Calculated properties

Crystal & Symmetry & System & Method & Bulk modulus [GPa] & expt. \\
\hline
monoclinic Ge$_2$Sc$_2$SeTe$_4$ & #8 & - & DFT-PBEsol & 44 & - \\
Zn2Cd2Se3Te & Pmm2 & - & DFT-PBE & 47 & - \\
trigonal Au$_2$In$_6$Pb intermetallic & #164 & - & SevenNet-0 (machine-learned potential) & 40 & - \\
cubic germanium selenide & - & - & DFT (r2SCAN) & 63 & GeSe (Pnma): bulk modulus = 37.9 GPa \\
monoclinic cobalt platinum silicide (Co$_3$Pt$_2$Si$_{10}$) & #12 & - & MACE-MPA-0 (machine-learned potential) & 170 & - \\
orthorhombic GeZrO$_4$ & #65 & - & DFT (LDA) & 239 & GeZrO4 (I41/a): bulk modulus = 238 GPa \\
cubic TaPt$_3$ intermetallic & #221 & - & DFT (r2SCAN) & 282 & - \\
orthorhombic silver cadmium indium sulfide (AgCd$_2$InS$_4$) & #31 & - & PET-MAD-S 1.6 (machine-learned potential) & 58 & - \\
TiS2 & Pa-3 & - & PBE+D3(BJ) & 112 & TiS2 (P-3m1): bulk modulus = 45.9 GPa (by x-ray diffraction under pressure) \\
zinc-blende GaSb & F-43m & - & DFT-PBEsol & 52 & bulk modulus = 57.8 GPa (zincblende) \\
CoPdSi2 & P21 & - & PET-OMat-S (machine-learned potential) & 182 & - \\
bcc iron & #229 & - & DFT-PBEsol & 226 & bulk modulus = 167 GPa (α (bcc), 300 K) \\
trigonal CoNiCu intermetallic & #156 & - & SevenNet-0 (machine-learned potential) & 170 & - \\
cubic V (vanadium) & #229 & - & MS2 & 195 & bulk modulus = 161.9 GPa (isothermal) \\
Ge (germanium) & - & - & GFN1-xTB (tight binding) & 69 & bulk modulus = 75 GPa (diamond, single crystal, adiabatic) \\
wurtzite mercury telluride & - & wurtzite input cell & Stillinger-Weber (force field) & 42 & HgTe (4-coordinated): bulk modulus = 42.3 GPa \\